{"formula": "SnGa2HgP4", "sg": "I-4, no. 82", "case": "temperature: 300, grain: 50", "xc": "Boltzmann equation in PET-MAD, on a structure that the potential relaxed and DFT didn't", "mean lattice thermal conductivity in grains of 50 nm at 300 K by the Boltzmann equation in a learned potential [W/(m K)]": 3.45}
{"formula": "CsCl-type AgLi", "xc": "DFT (r2SCAN)", "volume [Å³ per atom]": 16, "measured": "volume = 15.90 Å³/atom (diffraction)"}
{"formula": "ZrCaO2", "sg": "P6_3/mmc, no. 194", "xc": "r²SCAN, at 300 K with vibrations", "volume at 300 K with vibrations by r2SCAN [Å³ per atom]": 12.71}
{"formula": "GaAlO2", "sg": "R-3m", "xc": "DFT (r2SCAN)", "density [g/cm³]": 5.19, "energy above competing phases [meV/atom]": 97, "cohesive energy [eV/atom]": 5.44, "states at Fermi level [per eV per atom]": 0.01}
{"formula": "AlCuNi2", "sg": "I4/mmm, no. 139", "xc": "DFT (r2SCAN)", "energy of formation [eV per atom]": -0.4, "measured": "AlCuNi2 (alloy, Pm-3m): formation enthalpy = -155.6 kJ/mol, or -0.4032 eV/atom (high-temperature direct reaction calorimetry)"}
{"formula": "Al2PbO4", "sg": "P2_1, no. 4", "xc": "an optimally tuned hybrid (PBE-based, with a spin-orbit correction)", "calculated excess of the least direct gap over the band gap, by the optimally tuned hybrid [eV]": 0.02}
{"formula": "Ru3Ti2Sc", "sg": "P-3m1, no. 164", "case": "(20-21) face", "xc": "DFT (r2SCAN)", "work function [eV]": 3.4}
{"formula": "V4Mo2O15", "sg": "C2/m", "xc": "r²SCAN+U", "shear modulus [GPa]": 35, "Young's modulus [GPa]": 87}
{"formula": "kyanite (Al2SiO5)", "sg": "P-1", "xc": "DFT (r2SCAN)", "remark": "without LO-TO splitting", "top optical phonon [cm⁻¹]": 1021}
{"formula": "AlLi3", "sg": "Pm-3m, no. 221", "case": "(211) face", "xc": "DFT (r2SCAN)", "work function [eV]": 2.7}
{"formula": "Ti5Al4MgN10", "sg": "P3m1, no. 156", "case": "(0001) face", "xc": "DFT (r2SCAN)", "surface energy [J/m²]": 2.1}
{"formula": "Ir7Y4Ge6", "sg": "Im-3m, no. 229", "xc": "r²SCAN, with independent particles", "film's extinction coefficient k at 193 nm": 2.12, "film's refractive index n at 193 nm": 1.88, "thickness for an optical density of 3 at 193 nm [nm]": 50}
{"formula": "PbMg2N", "sg": "R-3m, no. 166", "xc": "r²SCAN, from the Fermi surface", "mean plasma frequency [eV]": 5.90}
{"formula": "SnInTa8", "sg": "R-3m, no. 166", "xc": "DFT (r2SCAN)", "density [g/cm³]": 14.97, "energy above competing phases [meV/atom]": 133, "cohesive energy [eV/atom]": 6.86, "states at Fermi level [per eV per atom]": 0.90}
{"formula": "ordered W0.5Mo0.5O3", "sg": "R3, no. 146", "xc": "Meep, on r²SCAN+U with the gap of HSE06", "wire-grid extinction ratio at 248 nm [dB]": 44.6, "wire-grid transmittance at 248 nm [%]": 34}
{"formula": "NaLiB2C2", "sg": "P-6m2", "xc": "DFT (r2SCAN)", "density [g/cm³]": 2.44, "energy above competing phases [meV/atom]": 28, "cohesive energy [eV/atom]": 5.31, "states at Fermi level [per eV per atom]": 0.02}